Calculated properties

compound  space group  case  method  remark  atomic volume [Å3/atom]  experiment
GaMg2CuS4  I-4  -  PBEsol  -  20.3  -
LiSr2AuO4  P4/mmm  -  HSE03+SOC  -  13.9  -
Zn2K3RbSe4  Cm  -  r2SCAN  -  30.2  -
TlAgI2  I4/mcm  -  PBEsol  -  31.9  volume 33.30 Å³/atom (diffraction)
SbF3  Ama2  -  PBEsol+D3(BJ)  -  14.8  volume 16.76 Å³/atom (diffraction)
Pt4LaIn  F-43m  -  MS-B86bl  -  18.6  -
AuHf4N2S  P-6m2  -  r2SCAN+SOC  -  15.0  -
Ti5Ta  P-62m  -  PBEsol  -  16.9  -
NiSc2Mg2  Fmmm  -  PBEsol  doubtful: the k-mesh, or the interpolation on it, may be too coarse  19.8  -
Al2GaScN4  P4mm  -  r2SCAN  -  9.5  -
Ir6TiHf  Fm-3m  -  PET-MAD-S 1.6 (machine-learned potential)  -  14.8  -
BaSrCo2Ga2Sn4  Amm2  -  r2SCAN  -  23.2  -
Al2CS  P-4m2  at 6 GPa  r2SCAN  -  14.5  -
LaMnGe  P4/nmm  -  HSE06  doubtful  23.8  -
MoTiS4  R3m  -0.8% uniaxial deformation along [1-100]  GFN1-xTB (tight binding)  doubtful: it relaxed to a cell whose proportions differ from the given one's by over 8%  17.4  -
Zn2Cu6N  Fm-3m  -  r2SCAN-L  -  11.9  -
In4PN2Sb  Pm  -  PBEsol  -  21.3  -
CuAu-ordered AlGaN2  P-4m2  -  PET-OMAD-S (machine-learned potential)  -  10.9  -
3R-MoS2  R3m  +2% uniaxial strain along [0001]  rev-vdW-DF2  -  18.1  unstrained MoS2 (R3m): volume 17.68 Å³/atom (diffraction)
ZrTi4MoN6  P3m1  -  r2SCAN  -  10.0  -
SnBaO3  Cmcm  -  rigid-ion Morse (force field)  -  14.4  SnBaO3 (Pm-3m): volume 13.87 Å³/atom (diffraction)
W4ZrSc  F-43m  -  HSE06  -  18.3  -
NiPrB2  Amm2  -  MS-B86bl  not the ground state  14.6  -
Rh2O3(II)-type Ga2O3  -  +1% uniaxial deformation along [001]  PBEsol  -  9.5  unstrained Ga2O3 (C2/m): volume 10.44 Å³/atom (273 K, diffraction)
Cs2Mg2PBi  P4mm  -  r2SCAN  -  33.6  -
Pb4S3Te  C2/m  -  PBEsol  -  27.5  -
TaLaN2O  Ima2  -  SG4  -  13.0  -
ZnSrO2  R-3m  (0001)-plane biaxial strain: -1.2%  PBEsol  -  18.1  unstrained ZnSrO2 (Pnma): volume 13.90 Å³/atom (diffraction)
D03 AlCu3  -  -  EAM (force field)  -  11.3  -
LaZn2As2  P-3m1  -  SevenNet-l3i5 (machine-learned potential)  -  22.5  -
GaAg3  Pm-3m  (111)-plane biaxial strain: -0.8%  PBEsol  -  16.3  -
NiRuSc2  P4/mmm  -  vdW-DF3-opt2  -  15.8  -